Computed values

formula; symmetry; system; experiment; theory; result
ordered Ge1.5Si1.5N4; R3, no. 146; -; -; DFT (PBEsol); "unit cell dimension a 9.409 Å; cell length c 5.777 Å"
BiSbSeTe2; -; 2D form; -; DFT (PBE); "unit cell dimension a 4.290 Å; b lattice parameter 7.441 Å; average nearest-neighbour interatomic distance 2.980 Å; out-of-plane distance between the outermost atoms 7.397 Å; average distance d_avg from Se to the 3 nearest atoms 2.872 Å"
protactinium tetrabromide; I41/amd, no. 141; -; a = 8.824, c = 7.957 Å (diffraction), density 5.9 g/cm³ (298 K); DFT (PBEsol); "unit cell dimension a 8.757 Å; cell length c 7.931 Å; ρ 6.014 g/cm³; average nearest-neighbour interatomic distance 2.810 Å; closest atom–atom distance 2.810 Å"
Sr2CaMoO6; Fm-3m; -; -; r2SCAN meta-GGA; "unit cell dimension a 8.265 Å; ρ 4.791 g/cm³; average nearest-neighbour interatomic distance 2.144 Å; average distance d_avg from Sr to the 12 nearest atoms 2.926 Å"
ordered AlTe0.25Se0.25S0.5; P3m1, no. 156; Cl-for-S substitution (site 1 of 2), sublattice concentration 1/8; -; PBE+D3(BJ); "unit cell dimension a 3.733 Å; cell length c 16.17 Å; doped-site bond distance d_avg, averaged over the 3 nearest neighbours 2.628 Å; volume change per atom 0.609 %"
marcasite-type chromium diantimonide; -; -; a = 6.027, b = 6.874, c = 3.272 Å (diffraction, on the paper's own axes), density 7.24 g/cm³ (loellingite); DFT (PBEsol); "unit cell dimension a 6.022 Å; b lattice parameter 6.765 Å; cell length c 3.149 Å; ρ 7.650 g/cm³; average nearest-neighbour interatomic distance 2.654 Å; closest atom–atom distance 2.654 Å"
MnFe3Ni12; P4/mmm, no. 123; Co-for-Ni substitution (site 2 of 5), 8.33% Co doping; -; DFT (PBEsol); "unit cell dimension a 3.481 Å; cell length c 14.05 Å; doped-site bond distance d_avg, averaged over the 12 nearest neighbours 2.483 Å; volume change per atom -0.295 %"
tetragonal barium tungstate; -; Pb-for-Ba substitution, sublattice concentration 1/4; -; DFT (PBE); "unit cell dimension a 5.675 Å; cell length c 12.75 Å; doped-site bond distance d_avg, averaged over the 8 nearest neighbours 2.734 Å; volume change per atom -2.751 %"
bcc niobium; -; Pb substitutional, sublattice concentration 1/32; -; r2SCAN meta-GGA; "unit cell dimension a 3.312 Å; doped-site bond distance d_avg, averaged over the 8 nearest neighbours 2.951 Å; volume change per atom 0.854 %"
EuY2Se4; I-42d; -; -; DFT (PBE); "unit cell dimension a 8.847 Å; cell length c 8.792 Å"
Ti4CN3; Pm-3m, no. 221; -; -; DFT (PBEsol); unit cell dimension a 4.226 Å
ordered Mg0.5Zn0.5SiO3; R3, no. 146; Sb-for-Si substitution (site 1 of 2), sublattice concentration 1/8; -; DFT-LDA; "unit cell dimension a 4.810 Å; cell length c 13.57 Å; doped-site bond distance d_avg, averaged over the 6 nearest neighbours 2.083 Å; volume change per atom 4.159 %"
germanium selenide; -; 2D form; -; DFT (PBE); "unit cell dimension a 3.976 Å; b lattice parameter 4.252 Å; out-of-plane distance between the outermost atoms 2.620 Å"
ZnSiCS; R3m, no. 160; -; -; PBE+D3(BJ); "unit cell dimension a 3.474 Å; cell length c 17.72 Å; ρ 3.698 g/cm³; average nearest-neighbour interatomic distance 1.954 Å; average spacing between neighboring layers 5.908 Å"
Si3P4; I-43d; -; -; DFT (PBE); unit cell dimension a 8.079 Å
ordered Zr0.5Ti0.5Si2; Amm2, no. 38; Hf-for-Ti substitution, sublattice concentration 1/5; -; r2SCAN meta-GGA; "unit cell dimension a 3.619 Å; b lattice parameter 3.621 Å; cell length c 14.37 Å; doped-site bond distance d_avg, averaged over the 10 nearest neighbours 2.736 Å; volume change per atom 1.367 %"
laitakarite (Bi4Se3); R-3m; -; a = 4.27, c = 40 Å (hexagonal axes, R-3m, single crystal, X-ray diffraction); rev-vdW-DF2; "unit cell dimension a 4.305 Å; cell length c 40.14 Å"
ordered CoGe0.5Si0.5; P21, no. 4; -; -; DFT (PBE); "unit cell dimension a 4.535 Å; b lattice parameter 4.538 Å; cell length c 4.551 Å; ρ 7.752 g/cm³; average nearest-neighbour interatomic distance 2.345 Å; lattice angle β of the conventional cell 90.61 deg"
ordered Sn0.25Ge0.75S0.25Se0.75; Pm, no. 6; Ga-for-Ge substitution (next to 1 S and 2 Se), sublattice concentration 1/12; -; r2SCAN+rVV10; "unit cell dimension a 4.567 Å; b lattice parameter 3.832 Å; cell length c 10.93 Å; doped-site bond distance d_avg, averaged over the 3 nearest neighbours 2.463 Å; volume change per atom 0.102 %"
ordered Ge0.5Si0.5P; Cm, no. 8; -; -; PBE+D3(BJ); "unit cell dimension a 14.73 Å; b lattice parameter 3.597 Å; cell length c 8.972 Å; ρ 3.466 g/cm³; average nearest-neighbour interatomic distance 2.309 Å; lattice angle β of the conventional cell 100.4 deg"
corundum-type vanadium sesquioxide; R-3c, no. 167; -; a = 4.952, c = 14.005 Å (corundum, 298 K); DFT (PBE); "unit cell dimension a 4.909 Å; cell length c 14.16 Å"
lead sulfide; P63mc, no. 186; Cl-for-S substitution, sublattice concentration 1/18; -; rev-vdW-DF2; "unit cell dimension a 4.126 Å; cell length c 7.382 Å; doped-site bond distance d_avg, averaged over the 6 nearest neighbours 3.147 Å; volume change per atom -0.051 %"
HfZrCN; P4/mmm, no. 123; -; -; DFT (PBEsol); "unit cell dimension a 3.239 Å; cell length c 4.579 Å"
PtPdGeSi; P21/m, no. 11; -; -; DFT (PBEsol); "unit cell dimension a 5.623 Å; b lattice parameter 3.591 Å; cell length c 6.089 Å; ρ 10.86 g/cm³; average nearest-neighbour interatomic distance 2.445 Å; lattice angle β of the conventional cell 90.00 deg"